Simulation summary

MgHgZn$_{2}$Te$_{4}$ (Aem2) was studied in r2SCAN-L, where its conduction-band effective mass equals 0.11 m0.
C$_{5}$H$_{3}$ClN$_{2}$O$_{2}$ (P1) (under 4 GPa) was studied in r2SCAN+D3(BJ), where its absorption edge at α = 10 μm⁻¹ equals 2.647 eV, its spectral reflectance at 589 nm equals 16.07 %, its real part of the complex refractive index at 589 nm equals 2.338, its extinction coefficient at 589 nm equals 0.000, its real part of the complex refractive index at 193 nm equals 1.464 and its extinction coefficient at 193 nm equals 0.873.
Within PBEsol, CoAg (R$\bar{3}$m) (magnetic ordering: ferromagnetic) is found to have a unit-cell edge length a of 2.671 angstrom, a lattice parameter c of 13.32 angstrom, a density of 10.10 g/cm^3 and a mean nearest-neighbor separation of 2.671 angstrom.
Within r2SCAN0, Cd2Hg4S3Se3 (P3m1) is found to have a calculated band gap of 1.20 eV.
CaPdP (P6$_{3}$/mmc) (in the SrPdP lattice) was studied in PBEsol, where its mean nearest-neighbor separation equals 2.656 angstrom and its average distance from the Ca site to its 12 nearest neighbors equals 3.241 angstrom.
Within EV93, NaTaO3 (Cmmm) is found to have a conduction-band effective mass of 0.53 m0.
Al$_{5}$P$_{4}$As (R$\bar{3}$m) was studied in PBEsol, where its ΔE$_{f}$ equals -0.35 eV atom⁻¹.
ReSSe (Pm) was studied in r2SCAN, where its calculated band gap equals 0.00 eV. Experimentally, ReSSe (alloy, P-1) has an optical gap of 1.39 eV (exciton peak in optical absorption).
Within r2SCAN, InAlO$_{3}$ (R3c) ((0001) plane strained biaxially by -1.5%) is found to have a conduction-band effective mass of 0.32 m0.
BaZrIrAl (F$\bar{4}$3m) was studied in PBEsol (remark: doubtful: the cell is unstable against strain in DFT), where its C11 equals 142.5 GPa, its C12 equals 88.95 GPa and its C44 equals -5.49 GPa.
Within PBEsol, AuIn$_{2}$ (Fm$\bar{3}$m) (shear strain of +1.8% between the [001] and [110] directions) (remark: doubtful: the k-mesh, or the interpolation on it, may be too coarse) is found to have a mean density of states in a window of roughly ±0.2 eV centred on E$_{F}$ of 0.345 states/eV per atom and a mean Fermi speed of 11.45 10⁵ m/s.
Within rSCAN, lead(IV) oxide (Fm$\bar{3}$m) (under 1.5 GPa) is found to have a mean density of states in a window of roughly ±0.2 eV centred on E$_{F}$ of 0.240 states/eV per atom and a mean Fermi speed of 2.135 10⁵ m/s.
Within LDA, CoPd$_{5}$ (R32) ((0001)-plane biaxial strain: -3%, cell clamped out of plane) is found to have a mean density of states in a window of roughly ±0.2 eV centred on E$_{F}$ of 1.304 states/eV per atom, an electron spin polarization in an energy window around E$_{F}$ of -52.47 % and a maximum local spin moment of 2.044 μB.
Hf$_{5}$Os$_{4}$Co (P4/mmm) ((001) plane strained biaxially by -3%) was studied in HSEsol (remark: doubtful), where its electron spin polarization in an energy window around E$_{F}$ equals 30.86 %.
YRh$_{2}$GaSi (P4/nmm) was studied in AM05 (remark: doubtful: it includes the strain energy of another functional's geometry), where its ΔE$_{f}$ equals -1.01 eV atom⁻¹.
B2Al2NP3 (P3m1) was studied in WC, where its mean density of states in a window of roughly ±0.2 eV centred on E$_{F}$ equals 0.133 states/eV per atom.